First-principles data

* Na2VO3 [Pnma]: r2SCAN+U theoretical band gap 2.00 eV
* Pb2AlCl7 [P31m]: DFT-HSE06 theoretical band gap 4.41 eV
* Co2Ge3S8 [I-4]: DFT-r2SCAN theoretical band gap 0.93 eV
* Li4ZnFe3O8 [R-3m]: DFT-r2SCAN theoretical band gap 0.00 eV
* Sc2Bi [I4/mmm]: DFT-HSE06 theoretical band gap 0.00 eV
* BaYCuSe3 [Cmcm]: DFT-HSE06 theoretical band gap 1.81 eV
* CsAu4Sb2 [Pbam]: r2SCAN+rVV10 theoretical band gap 0.00 eV
* IrSeBr [F-43m]: r2SCAN+D4 theoretical band gap 1.18 eV
* Pd2Se3Cl [P-1]: TASK theoretical band gap 0.91 eV
* CuSe2Cl [P21/c]: DFT-HSE06 theoretical band gap 1.54 eV; vs measured: optical gap = 1.6 eV (single crystal, 298 K, spectral reflectance)
* Li2MgZn2 [P41212]: DFT-r2SCAN theoretical band gap 0.00 eV
* Li3Ca4Ag [Im-3m]: DFT-PBE theoretical band gap 0.00 eV
* Na2MnP2 [Ibam]: DFT-r2SCAN theoretical band gap 0.00 eV
* LiSrP [P63/mmc]: r2SCANh theoretical band gap 2.22 eV
* Cs2HfO3 [Cmcm]: DFT-HSE06 theoretical band gap 5.43 eV
* RbAg2Cl3 [Cmc21]: DFT-HSE06 theoretical band gap 3.43 eV
* Eu4RhPt3 [Pmm2]: DFT-r2SCAN theoretical band gap 0.00 eV
* ordered PbTe0.5Se0.5 [R-3m]: r2SCAN+rVV10 theoretical band gap 0.80 eV; vs measured: PbTe0.5Se0.5 (alloy, Fm-3m): band gap = 0.3 eV (300 K, optical gap)
* KCaCl3 [R3c]: DD-r2SCANH theoretical band gap 8.95 eV
* Ni5Al3 [Cmmm]: DFT-PBE theoretical band gap 0.00 eV
* rhodochrosite (MnCO3): r2SCAN+U theoretical band gap 4.32 eV
* CuIn2Br3 [Cmcm]: r2SCAN+rVV10 theoretical band gap 1.42 eV
* ordered Ta0.5Nb0.5Tc [Fm-3m]: DFT-r2SCAN theoretical band gap 0.00 eV
* SrGe3Br5 [P-3m1]: DFT-HSE06 theoretical band gap 0.39 eV